DFT results

Crystal; Space group; System; Functional; Remark; Result; expt.
Nb₄CN₃; P-3m1, trigonal; -; DFT-r2SCAN; -; atomic volume 11 Å3/atom; -
AlBN₂; Pm, monoclinic; (001) in-plane biaxial strain of +2.4%, no out-of-plane cell relaxation; HSE06@PBE; -; calculated minimum vertical band gap 4.395 eV; -
Ag₂PbGeTe₄; Ama2, orthorhombic; -; MACE-MPA-0 (machine-learned potential); -; atomic volume 32 Å3/atom; -
Cd₃S₂Se; P3m1, trigonal; -; PET-OMAD-S (machine-learned potential); -; lowest optical-branch frequency at the BZ center (negative for an imaginary mode) 30.89 cm^-1; -
D019 Ti3In; P63/mmc; -; revPBE; doubtful; electronic density of states near the Fermi level (within about 0.2 eV) 0.849 states/eV per atom; -
t-Se; -; ε_biax = -3.6% in the (0001) plane; PBE+D3(BJ); without LO-TO splitting; highest phonon wavenumber at q = 0 (without LO–TO splitting) 196 cm^-1; unstrained Se (P3221): highest zone-centre phonon 237 cm⁻¹ (Raman-active A1 mode)
ZrSiC₂; P3m1, trigonal; -; DFT (LDA); -; electron effective mass m* 0.70 m_0; -
La₂Au₄CdGe; R-3m, rhombohedral; ε_biax = +1.6% in the (10-10) plane; DFT-PBEsol; doubtful: the k-mesh, or the interpolation on it, may be too coarse; electronic density of states near the Fermi level (within about 0.2 eV) 0.468 states/eV per atom; -
rutile MoO₂; -; -; optB86b-vdW; -; "density of states at the Fermi level 0.578 states/eV per atom; spin polarization around the Fermi energy 27.35 %; maximum atom-resolved spin moment 1.690 μB"; -
beta-quartz SiO₂; -; ε_biax = +4.5% in the (0001) plane; MS2; doubtful; hole effective mass mh* harmonically averaged over directions 2.671 m_0; -
Sc2TaNbO8; P2; +6.75% shear strain between [010] and [100]; DFT (LDA); -; electron effective mass m* 2.08 m_0; -
Ba₂SrHfTi₂O₉; Cmmm, orthorhombic; -; DFT-PBE; -; atomic volume 13 Å3/atom; -
GaAlO₃; R3c, rhombohedral; -2% [0001] uniaxial strain; DFT-PBE; -; E(ε) − E(0) 4.088 meV atom⁻¹; -
YVSe₂Te₂; P-6m2, hexagonal; -; PBE+D3(BJ); -; total magnetic moment per atom 0.0 μB per atom; -
cubic GaAs; -; -; DFT-PBE; -; enthalpy of formation -0.3 eV per atom; formation enthalpy -71 kJ/mol (298 K)
LiWRu₂; Fm-3m, cubic; -; DFT-r2SCAN; -; atomic volume 14 Å3/atom; -